First-principles data

At the HSE06 level, Ba3Sc4O9 (space group No. 148) shows a calculated electronic band gap of 5.1 eV. According to PBE, YTaOs4 (space group No. 216) has a total magnetic moment per atom of 0.0 μB/atom. According to r2SCAN, KOsCl6 (space group No. 12) has a V/N of 29 Å3/atom. At the r2SCAN level, Sr2InTaO6 (space group R3) shows a total magnetic moment per atom of 0.0 μB/atom. According to HSE06, La2Se3 (space group No. 62) has a calculated electronic band gap of 1.3 eV. In the lab, La2Se3 (I-43d) shows a band gap of 2.3 eV. At the PBE level, KNO3 (space group No. 108) shows a total magnetic moment per atom of 0.0 μB/atom. At the r2SCAN level, LuScAs2 (space group P-4m2) shows a ΔHf of -1.1 eV atom⁻¹. According to r2SCAN, BaPbHgF6 (space group No. 44) has a ΔHf of -2.8 eV atom⁻¹. According to r2SCAN+rVV10, BaOs2P2 (space group No. 139) has a ΔHf of -0.8 eV atom⁻¹. According to r2SCAN+rVV10, Tl2HSBr (space group No. 11) has a ρ of 6.70 g/cm³, an energy relative to competing phases of 14 meV per atom and an atomisation energy per atom of 2.87 eV atom⁻¹. At the r2SCAN level, CoBeSi (space group No. 63) shows a site magnetic moment (max.) of 0.80 μ_B, a saturation magnetization of 0.07 T, a magnitude of the spin polarisation of the Fermi-level density of states of 70 % and a lowest energy among non-FM spin configurations, referenced to FM of -15.3 meV per magnetic atom. According to PBE, Pb5V2O10 (space group P1) has a V/N of 20 Å3/atom. At the LDA level, KBiF6 (space group No. 163) shows a V/N of 17 Å3/atom. As measured, KBiF6 (P-4c2) has a volume of 17.33 Å³/atom (diffraction). At the PBEsol level, β-Si3N4 shows a total magnetic moment per atom of 0.0 μB/atom. According to GW (G₀W₀@r2SCAN), tetragonal SrHfO3 (space group I4/mcm) has a calculated electronic band gap of 6.4 eV. Experimentally, SrHfO3 (cubic perovskite, Pm-3m) has a band gap of 6.1 eV. At the r2SCAN level, Sc3TaC4 (space group No. 221) shows a total magnetic moment per atom of 0.0 μB/atom. According to r2SCAN, Na5AuSb2 (space group No. 194) (spin-paired calculation) has a V/N of 29 Å3/atom. According to rev-vdW-DF2, TlCl3 (space group No. 12) has a V/N of 28 Å3/atom. At the r2SCAN+rVV10 level, NbAs (space group No. 109) shows a calculated electronic band gap of 0.0 eV. Experimentally, it has a band gap of 0 eV (metallic, no gap). According to HSEsol, RbSbS3 (space group No. 4) has a V/N of 29 Å3/atom. According to r2SCAN, K2FeIO6 (space group No. 163) has a ΔHf of -1.2 eV atom⁻¹. At the HSE06 level, beta-Cu2HgI4 shows a calculated electronic band gap of 1.8 eV. In experiments on Cu2HgI4 (I-42m), the band gap is 1.96 eV (film, optical measurement). According to PBE, DyWB3 (space group No. 11) has a shear modulus G of 161 GPa and an E-modulus of 385 GPa. According to r2SCAN, VRhPd2 (space group Cmcm) has a total magnetic moment per atom of 0.1 μB/atom.